compound & space group & case & theory & calculated E$_{gap}$ [eV] & measured \\
\hline
PbFCl-type LaOI & P4/nmm, no. 129 & - & DFT (PBEsol) & 3.3 & optical gap = 4.82 eV (powder, diffuse reflectance edge) \\
ordered BaSe$_{0.5}$S$_{0.5}$ & P4/mmm, no. 123 & biaxial ε$_∥$ = +2.4%, (001) plane & PW91 & 2.0 & - \\
Ta$_3$NbN$_4$O$_4$ & Cm, no. 8 & - & HSE06@PBE & 3.4 & - \\
InAlPAs & Pm & +1.5% uniaxial strain along [010] & HSE06@PBE & 1.7 & - \\
AlB2N3 & Fmm2 & at 1.5 GPa & DFT (r2SCAN) & 2.6 & - \\
HgZn$_5$Se$_6$ (mercury zinc selenide) & Pm, no. 6 & biaxial ε$_∥$ = -1%, (001) plane & HSE06@PBE & 1.6 & - \\
LaPd$_2$Ge$_2$ (lanthanum palladium germanide) & I4/mmm, no. 139 & - & WC & 0.0 & band gap = 0 eV (a metal, no gap) \\
PtPdSi & P3m1 & - & DFT (PBEsol) & 0.0 & - \\
ordered Hf$_{0.5}$Ti$_{0.5}$O$_2$ & P2$_1$, no. 4 & - & HSEsol & 4.0 & Hf0.5Ti0.5O2 (orthorhombic, Pbcn): optical gap = 3.42 eV (film, as deposited, indirect allowed transition, XPS Hf:Ti 0.48:0.52, optical absorption) \\
CsInP$_2$S$_6$ & Imm2, no. 44 & - & GW (G0W0@PBE) & 2.7 & - \\
Cu$_3$TaAs$_2$I$_2$ & Cmm2, no. 35 & biaxial ε$_∥$ = -0.75%, (010) plane & PW91 & 0.5 & - \\
Cd3S2Se & P3m1 & - & GW (G0W0@PBE) & 1.4 & - \\